First-principles data

- rhombohedral C$_{4}$Cl$_{3}$CoO$_{4}$Si (No. 146), -1.5% strain applied along the [11-20] axis: rVV10 computed minimum direct energy gap 3.407 eV
- orthorhombic Pb$_{5}$Sn$_{2}$S$_{7}$ (No. 71): HSE computed minimum direct energy gap 0.395 eV
- orthorhombic Si$_{2}$CGe (No. 26), biaxially strained by -0.5% in the (100) plane: CHGNet 0.3.0 (machine-learned potential) (remark: doubtful: it relaxed to a cell whose proportions differ from the given one's by over 8%) total energy per atom referenced to zero strain 0.482 meV per atom, half-trace of the in-plane stress tensor (compression negative) -0.835 GPa
- tetragonal Ca$_{2}$Au$_{4}$GaGe$_{3}$ (No. 115), at 2 GPa: AM05 (remark: doubtful: the average over energy may be far from the value at the Fermi level itself, and can even change the other way) N(E) within ~0.2 eV of E$_{F}$ 0.383 states/eV per atom
- tetragonal ordered CaHf$_{0.5}$Ti$_{0.5}$O$_{3}$ (No. 124): evGW0@r2SCAN computed energy band gap 5.16 eV
- orthorhombic Ba$_{2}$CdBi$_{2}$ (No. 36): GGA-PBEsol formation energy from the elements -0.79 eV atom⁻¹
- Ta2Ni12Si7 (P-3): GGA-PBEsol N(E) within ~0.4 eV of E$_{F}$ 0.579 states/eV per atom
- hexagonal RaIrPdSe$_{6}$ (No. 187): r²SCAN (remark: doubtful: the cell's symmetry or starting geometry may have kept it from a lower structure) N(E) within ~0.2 eV of E$_{F}$ 0.499 states/eV per atom
- tetragonal Nb$_{2}$GeAs$_{3}$ (No. 115): r2SCAN+rVV10 atomic volume 17.2 Å³ per atom
- rorisite (CaFCl) (P4/nmm), -2.4% biaxial strain in the (001) plane: GGA-PBEsol atomic volume 16.5 Å³ per atom; vs lab value: unstrained CaFCl (P4/nmm): volume = 17.23 Å³/atom (diffraction)
- wurtzite-stannite Ag$_{2}$HgSnSe$_{4}$: r²SCAN first-shell Hg bond distance (max.) 2.721 Å
- triclinic Sr$_{2}$CaGa$_{2}$P$_{4}$ (No. 1): r²SCAN electron effective mass 0.43 mₑ
- orthorhombic FeCo$_{2}$Ru$_{5}$ (No. 65): SevenNet-0 (machine-learned potential) (remark: not the ground state; doubtful: it relaxed to a cell whose proportions differ from the given one's by over 8%) atomic volume 12.7 Å³ per atom
- orthorhombic Fe$_{5}$SbAs$_{3}$ (No. 44), [001]–[100] shear strain: +2.25%: PET-OMat-S (machine-learned potential) total energy per atom referenced to zero strain 1.479 meV per atom, shear stress component 1.465 GPa
- rhombohedral ordered In$_{0.75}$Al$_{0.25}$Sb (No. 166): GGA-PBEsol formation energy from the elements 0.01 eV atom⁻¹
- tetragonal Fe$_{2}$Al$_{3}$ (No. 139): rMS-RPBEl atomic volume 12.4 Å³ per atom
- L21 MnCo$_{2}$Ge, biaxially strained by +1.5% in the (001) plane: GGA-PBEsol theoretical density 8.912 g/cm3, average nearest-neighbor distance 2.459 Å, shortest bond length from Ge to its first coordination sphere 2.459 Å, first-shell Ge bond distance (max.) 2.459 Å, perpendicular strain ε$_{⊥}$ along the (001) normal -1.714 %
- VCrIr6 (P4/mmm): HSE net magnetic moment μ 0.21 μB per atom
- tetragonal MgSc$_{2}$Co (No. 123): WC N(E) within ~0.2 eV of E$_{F}$ 0.720 states/eV per atom, average v$_{F}$ 3.518 10⁵ m/s, near-E$_{F}$ spin polarization 0.47 %, largest on-site spin moment 0.586 μB
- CdVF6 (Fm-3m), spins alternating (111) planes: B1WC largest on-site spin moment 0.974 μB
- monoclinic ordered Pb$_{2}$ZnSe$_{1.5}$Te$_{1.5}$ (No. 12): LDA electron effective mass 0.14 mₑ
- Zr4Si4Te2SeS (I4mm): GGA-PBEsol atomic volume 19.3 Å³ per atom
- PbCdSTe (R3m), +1.5% biaxial strain in the (0001) plane: optB86b-vdW computed energy band gap 0.16 eV
- trigonal MgPd$_{3}$Cu$_{2}$ (No. 164), +4.5% (10-10) biaxial strain, out-of-plane dimension fixed: AM05 R at 589 nm 60.71 %, index of refraction at 589 nm 2.136, k at 589 nm 3.451, index of refraction at 193 nm 1.135, k at 193 nm 1.244